* Ba2ZrTiO6 (space group P4/mmm): SCAN calculated band-gap energy 2.33 eV; vs observed: Ba2ZrTiO6 (alloy, Pm-3m): band gap = 3.3 eV (diffuse reflectance)
* GaIn3As2Sb2 (space group R3m), -1% uniaxial strain along [11-20]: vdW-DF-cx calculated band-gap energy 0.00 eV
* BiSb (space group R3m): PBEsol (remark: doubtful: the gap is so narrow that the bands may be crossed or inverted) calculated band-gap energy 0.03 eV
* SnSi3 (space group P-4m2), on the lattice of GeSi3: r2SCAN (remark: doubtful: the gap is so narrow that the bands may be crossed or inverted) calculated band-gap energy 0.14 eV
* B2NP (space group Cmm2): r²SCAN+D3(BJ) calculated band-gap energy 1.01 eV
* In7P4As3 (space group Cm): HSE06@PBE calculated band-gap energy 0.85 eV
* VTa4N5 (space group P-6m2), -1.6% biaxial strain in the (0001) plane: PBEsol calculated band-gap energy 0.00 eV
* AlGa2YN4 (space group I-4m2), on the lattice of YSc2AlN4: r2SCAN calculated band-gap energy 0.00 eV